{"formula": "ordered CaSe₀.₂₅Te₀.₇₅", "sg": "Cmmm", "case": "uniaxially strained by +1.5% along [010]", "xc": "SevenNet-l3i5 (machine-learned potential)", "E(ε) − E(0) [meV atom⁻¹]": 1.391, "stress along the uniaxial loading direction (positive for tension) [GPa]": 0.929}
{"formula": "FePtAgNi₅", "sg": "P4/mmm", "xc": "PBEsol", "transverse sound velocity v_t of the polycrystalline aggregate [km s⁻¹]": 2.675, "Θ_D (elastic) [K]": 390.8}
{"formula": "Hg₅Sn₃Se₈", "sg": "R3̄m", "xc": "PET-OMat-S (machine-learned potential)", "lowest zone-centre optic mode frequency (negative when imaginary) [1/cm]": -27.27}
{"formula": "CsRb₂BiF₆", "sg": "R3", "case": "(0001)-plane biaxial strain: +1%, cell clamped out of plane", "xc": "PBEsol", "remark": "without LO-TO splitting", "highest-frequency Γ mode without LO–TO splitting [1/cm]": 411}
{"formula": "GaAlN2", "sg": "R-3m", "case": "at 6 GPa", "xc": "HSE06", "theoretical band-gap energy [eV]": 3.95}
{"formula": "Al3B2As5", "sg": "R3m", "case": "+2.4% biaxial strain in the (10-10) plane, other dimensions held", "xc": "HSE06", "lowest zone-centre optic mode frequency (negative when imaginary) [1/cm]": 58.62}
{"formula": "BaTiS₃ (barium titanium sulfide)", "sg": "Cmmm", "xc": "PBEsol", "heat of formation [eV/atom]": -1.70}
{"formula": "Hf3Ru2Ga", "sg": "P4/mmm", "xc": "WC", "theoretical band-gap energy [eV]": 0.00}
{"formula": "ZnCd₃Hg₂Se₄Te₂", "sg": "Cm", "xc": "r2SCAN+rVV10", "volume [Å³/atom]": 29.4}
{"formula": "MoSSe", "sg": "Cm", "case": "+1.5% isotropic strain within the (100) plane", "xc": "r2SCAN+D3(BJ)", "E(ε) − E(0) [meV atom⁻¹]": 6.655, "mean in-plane stress σ_∥ (positive = tensile) [GPa]": 3.630}
{"formula": "ordered In₀.₆₂₅Al₀.₃₇₅Sb", "sg": "R3m", "xc": "HSEsol+SOC", "theoretical band-gap energy [eV]": 0.66}
{"formula": "Zn₃Hg₃Se₂S₄", "sg": "Cm", "xc": "r²SCAN", "lowest zone-centre optic mode frequency (negative when imaginary) [1/cm]": 21.38}
{"formula": "KAgAlF₆", "sg": "C2", "xc": "SevenNet-l3i5 (machine-learned potential)", "remark": "doubtful", "volume [Å³/atom]": 16.7}
{"formula": "InF (indium monofluoride)", "sg": "P4/nmm", "xc": "r2SCAN+rVV10", "volume [Å³/atom]": 18.8}
{"formula": "In₅GaAs₃PSb₂", "sg": "P1", "case": "+2.4% isotropic strain within the (010) plane", "xc": "r²SCAN", "maximum distance from Ga to its first-shell neighbors [Å]": 2.532, "relative change in the (010) interplanar spacing [%]": -2.483}
{"formula": "TiNbNi₂Zn₂", "sg": "P3̄m1", "case": "+2% [11̄00] uniaxial strain, lateral dimensions fixed", "xc": "HSE06", "density of electronic states g(E) within roughly 0.2 eV on either side of the Fermi level [states/eV per atom]": 0.365, "E(ε) − E(0) [meV atom⁻¹]": 4.367, "stress along the uniaxial loading direction (positive for tension) [GPa]": 5.090}
{"formula": "NbO (niobium monoxide)", "sg": "R3̄m", "xc": "r²SCAN", "volume [Å³/atom]": 10.9, "expt.": "NbO (Pm-3m): volume = 12.44 Å³/atom (diffraction)"}
{"formula": "ordered In₀.₅Ga₀.₅Sb", "sg": "P4̄m2", "xc": "HSE06", "volume [Å³/atom]": 31.9}
{"formula": "AlB2-type VB2", "sg": "P6/mmm", "xc": "mBEEF", "heat of formation [eV/atom]": -0.72, "expt.": "formation enthalpy = -203.76 kJ/mol (298 K)"}
{"formula": "HgMoO₄ (mercury(II) molybdate)", "sg": "C2/c", "case": "uniaxially strained by +0.8% along [100]", "xc": "PBEsol", "static k value": 13.2}
{"formula": "MgSiAs₂ (magnesium silicon arsenide)", "sg": "Pna2₁", "xc": "r2SCAN-L", "directionally averaged hole effective mass (harmonic mean) [m₀]": 0.351}
{"formula": "Si₃P₄", "sg": "P31c", "xc": "r2SCAN+D3(BJ)-ATM", "remark": "doubtful: it includes the strain energy of another functional's geometry", "heat of formation [eV/atom]": -0.04}
{"formula": "BaLaCuO₄", "sg": "I4mm", "xc": "RPA@r2SCAN", "heat of formation [eV/atom]": -2.36}
{"formula": "ZrZn3", "sg": "Pm-3m", "xc": "MACE-MPA-0 (machine-learned potential)", "volume [Å³/atom]": 17.0}